Crystal  Symmetry  Case  Method  Remark  Result  experiment
Ti4NbN5  #87  -  DFT (PBE)  -  D(E) averaged from about 0.2 eV below to about 0.2 eV above EF 0.395 states/eV per atom  -
Ge3As4  #215  -  DFT (PBE)  -  G_Hill 28.17 GPa; Young's modulus E in the Hill approximation 70.50 GPa; elastic constant C11 76.44 GPa; elastic constant C12 32.69 GPa; elastic constant C44 33.36 GPa; Poisson's ratio (Hill) 0.252  -
Ti2IrCo2Al  Amm2  (010) surface, 5.6 Å film  DFT (PBEsol)  -  surface energy γ 2.37 J/m²  -
MgZnSSe(11-20) surface  #156  d_slab = 4.0 Å  DFT (PBE)  -  EA 3.27 eV  -
Al4PSbAs2  #82  neutral Sb_P, 32-atom cell, μi = μi(pure element)  r2SCAN meta-GGA  -  formation energy E_f 1.14 eV  -
Hf2TiSe4Te2  #156  -  r2SCAN meta-GGA  doubtful: it includes the strain energy of another functional's geometry  heat of formation -1.29 eV per atom  -
ZnSiO3  #161  -  r2SCAN meta-GGA  -  mean atomic volume 8.4 Å³ per atom  ZnSiO3 (C2/c): volume = 11.05 Å³/atom (diffraction)
HfVO4  P21  (001) surface, 14.9 Å film  HSE06 hybrid DFT  doubtful: the step to a band edge, which was taken from another method's bands, may not hold here  theoretical bandgap energy 1.96 eV  -